Ti3GeN2 (P6_3/mmc) | DFT-PBEsol | volume 11.4 Å³ per atom
Ni2MnTe3 (P2_1/m) | DFT (r2SCAN) | bulk modulus 21 GPa
Mg2SnS4 (Pnma), (100) surface | DFT (r2SCAN) | surface energy 0.45 J/m²
Cd4Te3Se (Pmm2) | HSE06 with spin-orbit coupling where it matters, averaged at 300 K, over all directions | mean hole mass in HSE06 0.48 mₑ
W3Cr5 (Amm2), (102) surface | DFT (r2SCAN) | surface energy 3.24 J/m²
4H-NbSe2 (P-6m2) | r2SCAN+rVV10 (remark: the magnetic order is undecided) | largest atomic moment 0.55 μB | magnetisation 0.15 T | size of the spin polarisation at Fermi level 64 % | lead of parallel spins over the best other order 1 meV per magnetic atom
Sc12Co6In (Im-3), (321) surface | DFT (r2SCAN) | surface energy 1.49 J/m²
Mg4ZnSe5 (R3m) | r2SCAN+rVV10 | volume 25.2 Å³ per atom
Mg7Hg8NiO16 (C2/m) | r2SCANh (remark: the magnetic order is undecided) | net magnetic moment 0.06 μB per atom
Pb7Ni8GeI8O48 (P1) | hybrid DFT (HSE06) (remark: the magnetic order is undecided) | largest atomic moment 0.93 μB | magnetisation 0.10 T | lead of parallel spins over the best other order -1 meV per magnetic atom
AuAsI (Cmcm) | r2SCAN+rVV10 | density 7.59 g/cm³ | energy above competing phases 154 meV/atom | cohesive energy 2.72 eV/atom | states at Fermi level 0.55 per eV per atom
Fe5Ga3 (Cmmm) | DFT (r2SCAN) | elongation of the equilibrium shape 1.06 | flatness of the equilibrium shape 1.018 | share of the equilibrium shape on its main form of face 61 % | mean surface energy of the equilibrium shape 1.59 J/m² | formation energy of a 5 nm particle 0.070 eV per atom | sphericity of the equilibrium shape 0.93
orthorhombic YF3 (Pnma), (311) surface | DFT (r2SCAN) | ionization potential 8.08 eV
Lu11HfSb3SiO28 (C2/m), (101) surface | DFT (r2SCAN) | surface energy 1.16 J/m²
Sc2In4O9 (P-3c1) | DFT (r2SCAN) | volume 12.4 Å³ per atom
MgInGaTe4 (I-4) | hybrid DFT (HSE06) | volume 34.1 Å³ per atom
Hf4BeN2 (Cmcm) | DFT (r2SCAN) | shear modulus 131 GPa | Young's modulus 321 GPa
Li2NiSi (F-43m), (110) surface, nonmagnetic calculation | DFT (r2SCAN) | work function 3.79 eV
CoNi3Ge4 (Pm) | DFT (r2SCAN) | formation energy -0.22 eV per atom
K3Ta3O6(BO3)2 (P-62m) | hybrid DFT (HSE06) | calculated band gap 4.24 eV [experiment: optical gap 4.2 eV (at an unstated temperature)]
Ca3EuO4 (P4/mmm) | DFT (r2SCAN) | volume 14.4 Å³ per atom
As2O3 (P2_1) | DD-r2SCANH with spin-orbit coupling | excess of the least direct gap over the band gap by DD-r2SCANH 0.12 eV
BaPb3Te4 (R-3m) | r2SCAN+rVV10 | density 7.25 g/cm³ | energy above competing phases 23 meV/atom | cohesive energy 3.57 eV/atom
BaCr2O4 (Pmmn) | DFT (r2SCAN) | elongation of the equilibrium shape 1.026 | flatness of the equilibrium shape 1.06 | share of the equilibrium shape on its main form of face 33 % | mean surface energy of the equilibrium shape 1.15 J/m² | formation energy of a 5 nm particle -2.505 eV per atom | sphericity of the equilibrium shape 0.92